Calculated properties

C15 HfZn2 (Fd-3m) by DFT (r2SCAN) → calculated energy band gap 0.00 eV [expt.: band gap 0 eV (cubic Laves, MgCu2 type, a metal, no gap)]
Pt1 S1 Sn1 (P213) by hybrid DFT (HSE06) → calculated energy band gap 1.14 eV
Ba4Nd2Cu6O13 (Pmmm) by DFT (r2SCAN) (remark: 4f levels left out) → calculated energy band gap 0.00 eV
Ca1 Lu1 Mn4 Si4 (P4/mmm) by DFT (r2SCAN) → calculated energy band gap 0.00 eV
zincblende boron monophosphide by DD-r²SCANH → calculated energy band gap 1.99 eV [expt.: band gap 2.1 eV]
ferroelectric rubidium dihydrogen orthophosphate by hybrid DFT (HSE06) → calculated energy band gap 7.16 eV
Ag1 Bi1 Br2 S1 (Cmcm) by hybrid DFT (HSE06) → calculated energy band gap 1.35 eV
Cd3 Hg2 S4 Se1 (Imm2) by hybrid DFT (HSE06) → calculated energy band gap 1.15 eV
Co1 Fe4 Ga1 (P3m1) by DFT (r2SCAN) → calculated energy band gap 0.00 eV
Bi2 Ca1 Pd1 (P4/nmm) by HSE06 with spin-orbit coupling → calculated energy band gap 0.00 eV
mercuric tungstate (HgWO4) (C2/c) by hybrid DFT (HSE06) → calculated energy band gap 3.74 eV
Be1 Mg1 Sb4 Si2 (I-4) by hybrid DFT (HSE06) → calculated energy band gap 1.15 eV
Bi1 In8 P7 (F-43m) by r²SCAN+rVV10 (remark: without spin-orbit coupling) → calculated energy band gap 0.25 eV
Be1 Mg1 S2 (I-42d) by hybrid DFT (HSE06) → calculated energy band gap 4.18 eV
Ge1 N2 Y3 (P63/mmc) by hybrid DFT (HSE06) → calculated energy band gap 0.00 eV
Mg2MnWO6 (R3) by hybrid DFT (HSE06) → calculated energy band gap 3.37 eV